Crystal; Symmetry; System; Method; Result; experiment
monoclinic PtSn₂HfSe₈; P2/m; -; HSE06+D3; avg. NN distance at the Hf site (6 neighbors) 2.689 Å; -
In2B2Al3As7; R3m; -; GFN1-xTB (tight binding); average volume per atom 20 Å^3/atom; -
trigonal ZnCdSr₂O₂Se₂; P3m1; fixed Sr₂CdZnO₂S₂ cell; PBEsol; elastic Debye temperature θ_D 275.7 K; -
monoclinic Al₅Ni₃Pt₂; C2/m; biaxial ε_∥ = -1.5%, (001) plane; PBEsol; average volume per atom 13 Å^3/atom; -
hexagonal AlAuV₄B₂; P6̄m2; -; r²SCAN; average volume per atom 13 Å^3/atom; -
BaAl4; I4/mmm; +1.5% biaxial strain in the (001) plane, other dimensions held; r²SCAN; frequency of the lowest Γ-point optical mode (negative values denote imaginary frequencies) 64.44 cm⁻¹; -
rhombohedral Ti₂BiKO₆; R3; -; HSE06; "lowest photon energy hν with α ≥ 10 μm⁻¹ 4.599 eV; reflectance R at λ = 589 nm 15.28 %; refractive index at 589 nm 2.283; absorption index k at 589 nm 0.000; refractive index at 193 nm 2.344; absorption index k at 193 nm 1.579"; -
tetragonal Zn₄FePt₅; P4/mmm; -; PBEsol; theoretical bandgap 0.0 eV; -
tetragonal Fe₂Y₂O₅; P4₂/m; -; PBEsol+SOC; net magnetization 0.4 μB per atom; -
tetragonal Pd₂Ni₂GeSi; P4/mmm; -; MACE-MPA-0 (machine-learned potential); average volume per atom 15 Å^3/atom; -
triclinic C₉H₈INO₂S; P1̄; at 3 GPa; rVV10; theoretical bandgap 2.3 eV; -
Pd5RhCo10; C222; -; PET-OMat-S (machine-learned potential); frequency of the lowest Γ-point optical mode (negative values denote imaginary frequencies) 60.21 cm⁻¹; -
trigonal ordered HfSe₁.₇₅Te₀.₂₅; P3m1; -; rVV10; density of states within about 0.4 eV of the Fermi energy 0.198 states/eV per atom; -
rhombohedral MoF₆; R3̄; -; HSE06+D3(BJ); average volume per atom 15 Å^3/atom; MoF6 (Pnma): volume = 14.21 Å³/atom (diffraction)
orthorhombic In₄S₂SeTe₃; Imm2; -; PBEsol; theoretical bandgap 0.0 eV; -
monoclinic Al₅Cu₂AgNi₂; C2/m; biaxial ε_∥ = +1.2%, (010) plane; r²SCAN; "cell parameter a 12.25 Å; b 4.008 Å; length of lattice vector c 6.896 Å; density ρ 5.704 g/cm³; avg. NN distance r_NN 2.466 Å; minimum first-shell coordination distance d_min of Ni 2.402 Å"; -